DFT results

* AsB4PSb2 (space group R3m), +1% uniaxial strain along [11-20], other dimensions held: PET-OMAD-S+D3(BJ) (machine-learned potential) minimum optical phonon frequency ω_min at the Γ point (imaginary modes negative) 75.25 cm⁻¹
* ZnIn2S2Se2 (space group P1), at 2 GPa: PET-OMat-S+D3(BJ) (machine-learned potential) minimum optical phonon frequency ω_min at the Γ point (imaginary modes negative) 71.01 cm⁻¹
* CaGe2Ir (space group R-3m): HSE12s electronic density of states near the Fermi level (within about 0.2 eV) 0.493 states/eV per atom, average v_F 4.856 10⁵ m/s
* AlS3SeW (space group Amm2): SOGGA (remark: doubtful: the cell and its end members may not have kept one structure) WAlS4–WAlSe4 mixing energy (Cmmm endmembers as reference) 9.689 meV atom⁻¹
* AlIn3P3Sb (space group Pmm2): r2SCAN meta-GGA calculated energy band gap 0.89 eV
* Ba2BeN2 (space group I4/mmm): PBEsol+D3(BJ) (remark: doubtful) ε(0) 38.5
* O2Ru (space group P4_2/mnm), -0.75% biaxial strain in the (001) plane: PBEsol+DMFT calculated energy band gap 0.00 eV [observed: unstrained O2Ru (P42/mnm): band gap = 0 eV (a metal, no gap)]
* MoPd4 (space group I4/m): r2SCAN meta-GGA cell length a 6.206 Å, c 3.845 Å, density ρ 11.70 g cm⁻³, mean nearest-neighbor separation 2.717 Å, shortest center-to-vertex distance in the Pd coordination polyhedron 2.715 Å, longest Pd–X distance (X = first-shell neighbor) 2.848 Å
* PbCdSn2Se4 (space group P2/m), +1.6% biaxial strain in the (001) plane, other dimensions held: HISS calculated energy band gap 0.00 eV
* Nb2ScSi2 (space group P4/mbm): OFR2 electronic density of states near the Fermi level (within about 0.2 eV) 0.446 states/eV per atom
* FeRuGa6 (space group Pmn21): HSE06 hybrid DFT density ρ 7.239 g cm⁻³, mean nearest-neighbor separation 2.386 Å, cell length a 6.594 Å, unit-cell parameter b 6.323 Å, c 6.330 Å, mean Fe–neighbor distance (9 nearest neighbors) 2.471 Å
* Br2Cs4FH (space group P2/m): EV93 (remark: doubtful) hole conductivity effective mass (directional harmonic mean) 2.830 m0
* Br2CaCl2CsRb (space group I4mm): DFT (PBEsol) bulk modulus K 18 GPa
* Be3HgS3Se (space group P3m1): DFT (PBEsol) (remark: doubtful) ε(0) 10.2
* half-Heusler PbPtZr: PET-OMAD-S (machine-learned potential) volume per atom 22.1 A^3/atom
* PRuTa (space group F-43m): DFT (PBEsol) volume per atom 16.2 A^3/atom